Calculated properties

According to DFT-PBE, β-triniobium octabromide (remark: the highest polar mode's) has a Γ-point TO mode frequency of 291 cm⁻¹.
Measurements on Na2Se (Fm-3m) find a formation enthalpy of -343 kJ/mol, or -1.18 eV/atom (cubic, 298 K). At the HSE06+D3 level, antifluorite disodium selenide shows a heat of formation of -1.24 eV per atom.
In experiments on Na2In2GeSe6 (Cc), the volume is 28.33 Å³/atom (293 K, diffraction). At the DFT (LDA) level, Na₂In₂GeSe₆ in Cc shows an average volume per atom of 27.0 Å³ per atom.
Experiment gives TlGaSe2 (C2/c) a band gap of 1.95 eV (monoclinic, indirect). According to PBEsol-1/2, monoclinic TlGaSe2 in C2/c (on the r2SCAN+rVV10 structure) has a calculated band gap Eg of 2.41 eV.
Measurements on HoFeO3 (Pnma) find an optical gap of 2.07 eV (taking the gap as direct, at room temperature, from a Tauc plot of absorbance, on a polycrystal). According to HSE06+D3, orthorhombic holmium ferrite (remark: 4f levels left out) has a calculated minimum direct band gap of 3.63 eV.
Measurements on SbI3 (R-3) find a band gap of 2.1 eV (single crystal, 295 K, optical absorption). At the r2SCAN0 level, trigonal antimony(III) iodide (geometry from r2SCAN plus rVV10 nonlocal correlation) shows a calculated band gap Eg of 3.35 eV.
In experiments on HoN (Fm-3m), the volume is 14.47 Å³/atom (diffraction). According to optB86b-vdW, NaCl-type holmium(III) nitride has an average volume per atom of 14.2 Å³ per atom.
Measurements on Ca5(PO4)3F (P63/m) find a = 9.38, c = 6.86 Å (apatite). According to DFT-HSE06, fluorapatite (pentacalcium fluoride triphosphate) has a unit cell dimension a of 9.417 Å and a c-axis length of 6.868 Å.
According to PBE+D3, CsCdAuS₂ in Cmme has a heat of formation of -0.73 eV per atom.
At the PBE+D3 level, B32 LiIn shows a longitudinal sound speed of 3.30 km/s, a shear sound velocity of 1.58 km/s and a Debye temperature of 175 K.
In the lab, Ta3N5 (Cmcm) shows a formation enthalpy of -1.101 eV/atom (powder, high-temperature oxide melt drop solution calorimetry). According to DFT-r2SCAN, tritantalum pentanitride in Cmcm has a heat of formation of -1.26 eV per atom.
According to revTPSS, dicalcium germanide in Pnma has a calculated minimum direct band gap of 0.32 eV.
In experiments on CaCO3 (Pnma), a = 5.742, b = 4.963, c = 7.968 Å (diffraction, on the paper's own axes). At the PBE+D3 level, aragonite (calcium carbonate) shows a unit cell dimension a of 5.726 Å, a lattice constant b of 4.974 Å and a c-axis length of 7.950 Å.
Measurements on NiO (Fm-3m) find an ordered moment of 1.77 μB (for Ni). According to DFT-r2SCAN, NiO in Fm-3m has a local spin moment on Ni of 1.57 μB.
According to HSEsol, LuCoC₂ in Amm2 has a magnetic moment of 0.00 μB per atom.
At the revPBE level, Cr₅Ge₃ in I4/mcm (remark: in its own antiferromagnetic order) shows a magnetic moment of 0.00 μB per atom.
According to BEEF-vdW, Ti₂InC MAX phase (remark: the same as without the splitting, since it is a metal in BEEF-vdW) has a maximum Gamma-point phonon wavenumber with the LO-TO correction of 619 cm⁻¹.
In experiments on Tl3VS4 (I-43m), the volume is 26.41 Å³/atom (diffraction). At the revTPSS level, thallium vanadium sulfide in I4̄3m shows an average volume per atom of 26.7 Å³ per atom.
In experiments on BaTiO3 (Pm-3m), a = 4.012 Å (cubic perovskite, above 200 C). According to HSEsol, cubic barium metatitanate in Pm3̄m has a unit cell dimension a of 3.946 Å.
At the r2SCANh level, BaEu₂ZnO₅ in Pnma shows a local spin moment on Eu of 5.94 μB.
According to DFT-HSE06, ThCr2Si2-type BaPd₂As₂ has an average volume per atom of 20.9 Å³ per atom.
According to r2SCAN0, LaCu₂ in P6/mmm has a heat of formation of -0.19 eV per atom.
According to CAM-B3LYP, CuCd(SeO₃)₂ in P2₁/c (r²SCAN-relaxed geometry) has a calculated band gap Eg of 7.22 eV.
According to r2SCAN+D3, SrGa2O4 in P21/c has a heat of formation of -2.49 eV per atom.
In experiments on NaBr (Fm-3m), the shear modulus is 11.71 GPa (rock salt, 300 K, Hill average of single-crystal elastic constants, ultrasonic pulse), the Young's modulus is 29 GPa, the Poisson's ratio is 0.25 (polycrystal, 298 K), the C11 is 40.12 GPa (NaCl structure, single crystal, 298 K, adiabatic, ultrasonic) and the C12 is 10.13 GPa (single crystal, 298 K). At the r2SCAN0 level, rock-salt sodium bromide in Fm3̄m shows an isotropic modulus of rigidity of 13.6 GPa, a Young's modulus of a randomly oriented polycrystal of 33.9 GPa, an isotropic Poisson ratio ν of 0.246, a second-order elastic constant C11 of 47.0 GPa, a second-order elastic constant C12 of 9.8 GPa and a second-order elastic constant C13 of 9.8 GPa.
In experiments on Tm2S3 (cubic), the band gap is 2.43 eV. According to HSE06+D3, bixbyite-type dithulium trisulfide (remark: 4f levels left out) has a calculated band gap Eg of 3.08 eV.
Measurements on Mg (P63/mmc) find a = 3.209, c = 5.209 Å (hcp, 300 K). At the HSE06+D3 level, hcp Mg in P63/mmc shows a unit cell dimension a of 3.136 Å and a c-axis length of 5.001 Å.
When SiSe2 (Ibam) is measured, the formation enthalpy is -180 kJ/mol (298 K, thermochemical tables). According to rev-vdW-DF2, orthorhombic silicon(IV) selenide in Ibam has a heat of formation of -0.37 eV per atom.
When MoF5 (C2/m) is measured, the formation enthalpy is -1385 kJ/mol. According to optB86b-vdW, MoF5 in C2/m has a heat of formation of -2.55 eV per atom.
As measured, FeB (Pnma) has a volume of 8.23 Å³/atom (300 K, diffraction). According to r2SCANh, beta-FeB in Pnma has an average volume per atom of 8.4 Å³ per atom.
At the DFT (LDA) level, filled skutterudite LaFe₄Sb₁₂ shows a second-order elastic constant C33 of 230 GPa, a second-order elastic constant C44 of 50.1 GPa and a second-order elastic constant C66 of 50.1 GPa.
According to DFT-HSE06, spinel ZnCr2S4 in Fd-3m has a calculated minimum direct band gap of 1.82 eV.